First-principles data

Crystal, Symmetry, System, Functional, Calculated band gap [eV], measured
KNbO3, "Amm2, No. 38", at 2.5 GPa, RS-DDH, 3.71, -
Pd4Ag2Au, "Immm, No. 71", -, PBEsol+DMFT, 0.00, -
Rb2PtC6N6, "P-31m, No. 162", on the lattice of K2PtC6N6, HSE06, 7.43, -
Mg3Y3CuSi2, "P-62m, No. 189", -, r2SCAN, 0.00, -
CuHg2AlSe4, Cm, +1% uniaxial strain along [001], PBEsol, 0.00, -
HgZn3S3Te, "R3m, No. 160", -, LDA, 0.00, -
monoclinic AgCNS, -, -1.5% biaxial strain in the (100) plane, LC-ωPBE, 8.49, "AgCNS (C2/c): band gap 3.4 eV (powder, nanostructure, diffuse reflectance)"
RbAsH4, "C2, No. 5", -, HSE06, 2.67, -
Nb5VCoAg, "Pmm2, No. 25", -, PBEsol, 0.00, -
HfTaAl, "P63/mmc, No. 194", -, r2SCAN, 0.00, -
ScHfSn, "P4/nmm, No. 129", -, LAK, 0.00, -
Co2GaGe, "Fm-3m, No. 225", "+2.25% uniaxial strain along [111], other dimensions held", PBEsol, 0.00, -